First-principles data

Compound, Symmetry, Case, Functional, Remark, Result, lab value
ordered W0.5Mo0.5Si2, P2, "+2% biaxial strain in (001), no Poisson relaxation", DFT (PBEsol), -, mean NN distance 2.599 Å; shortest center-to-vertex distance in the Si coordination polyhedron 2.587 Å; maximum first-shell Si–neighbour separation r_max 2.712 Å, -
Cd3S2Te, P3m1, -, DFT-LDA, -, E_form -0.53 eV/atom, -
SbInS2Te, Imm2, -, r²SCAN+rVV10, -, calculated E_gap 0.30 eV, -
GaAlNSb, P3m1, -, DFT (PBE), -, E_form -0.25 eV/atom, -
Ge3Si2, R3m, +3% biaxial strain in the (100) plane, DFT (PBEsol), -, cell volume per atom 22.7 Å3/atom, -
D03 Cu3Al, Fm-3m, -, PBE+SOC, -, density of states within about 0.2 eV of the Fermi energy 0.260 states/eV per atom; average electron speed at the Fermi level 11.82 10⁵ m/s, -
HfZrGeO6, P3m1, -, CHGNet 0.3.0 (machine-learned potential), -, cell volume per atom 10.6 Å3/atom, -
MgZnHg6SeSTe6, R3m, +0.75% biaxial strain in the (0001) plane, DFT (PBEsol), -, ε_zz (z normal to the (0001) plane) -0.607 %, -
cubic GeS, Fm-3m, -, DFT (PBE), -, cell volume per atom 20.0 Å3/atom, GeS (Pnma): volume = 20.54 Å³/atom (diffraction)
TiSiO4, Cmmm, -, WC, -, electron band mass 0.82 m₀, -
ordered PbHf0.5Ti0.5O3, P4mm, biaxially strained by +1.6% in the (001) plane, DFT (PBEsol), -, calculated minimum direct band gap 1.922 eV, -
Co2HfSi2, I4/mmm, -, DFT (PBEsol), -, density of states within about 0.2 eV of the Fermi energy 0.507 states/eV per atom, -
Fe6PtNi, P4/mmm, -, WC, -, net magnetization 2.09 μ_B/atom, -
Ag2Cl, P-3m1, -, r²SCAN+rVV10, -, cell volume per atom 18.9 Å3/atom, -
WMo3O12, -, "sheet, -1% biaxial strain in its plane", DFT (PBE), doubtful, ionization potential 8.53 eV, -
Hf9Re4Fe, P6_3/mmc, -, DFT (PBE), -, cell volume per atom 19.2 Å3/atom, -
SnPt2Te6, -, nanosheet, DFT (r2SCAN), -, calculated E_gap 0.53 eV, -
GaS, -, "nanosheet, in the GaSe lattice", PW91, -, CBM depth below vacuum 4.85 eV, -
Ge2Sb2S5, Cm, -0.8% uniaxial strain along [001], DFT (r2SCAN), -, lattice parameter a 12.21 Å; b lattice parameter 5.478 Å; lattice constant c 8.552 Å; density ρ 4.240 g/cc; mean NN distance 2.486 Å; shortest center-to-vertex distance in the Ge coordination polyhedron 2.384 Å, -
V5B2Si, I4/mcm, -, DFT (PBEsol), -, density of states within about 0.4 eV of the Fermi energy 0.475 states/eV per atom, -
ZrSi3O8, R3m, at 1 gigapascals, HSE06@PBE, -, calculated E_gap 6.14 eV, -
GeSi2O6, C222, uniaxial strain ε = +1% along [001], DFT (PBEsol), -, calculated minimum direct band gap 4.613 eV, -
TiMoN2, P-6m2, -, DFT (PBEsol), -, lattice parameter a 2.839 Å; lattice constant c 5.525 Å; density ρ 7.399 g/cc; mean NN distance 2.135 Å, -
ordered Ba0.5Sr0.5TiO3, Amm2, -, DFT (PBE), -, E_form -3.13 eV/atom, -
TiSi6C7, R3m, biaxially strained by +1.5% in the (0001) plane, DFT (PBEsol), -, "hole effective mass m_h* harmonically averaged over directions 3.104 m₀; E_strain 7.699 meV/atom; average in-plane normal stress (+ tensile, − compressive) 7.551 GPa", -
ordered In0.5Al0.5N, P3m1, at 1.5 gigapascals, DFT (PBE), -, lowest zone-centre optic mode frequency (negative when imaginary) 143.3 cm-1, -
BaLaBiCl8, C2, -, DFT (PBEsol), doubtful, electron band mass 1.05 m₀, -
CoNiGe2, Pmc2_1, biaxially strained by -1.5% in the (100) plane, DFT (PBE), -, "density of states within about 0.2 eV of the Fermi energy 0.344 states/eV per atom; E_strain 2.287 meV/atom; average in-plane normal stress (+ tensile, − compressive) -2.115 GPa", -
ordered CdS0.5Se0.5, R-3m, biaxially strained by +1.6% in the (0001) plane, DFT (PBE), "doubtful: the average over energy may be far from the value at the Fermi level itself, and can even change the other way", density of states within about 0.2 eV of the Fermi energy 0.112 states/eV per atom, -
SrBiO2I, Cmcm, "-1.5% uniaxial strain along [100], other dimensions held", DFT (PBEsol), -, lowest zone-centre optic mode frequency (negative when imaginary) 60.89 cm-1, -
TlLi2CuS2, P-6m2, -, DFT (PBEsol), -, calculated E_gap 0.00 eV, -
Nb2Co3Ag, R-3m, -, DFT (PBE), -, E_form 0.17 eV/atom, -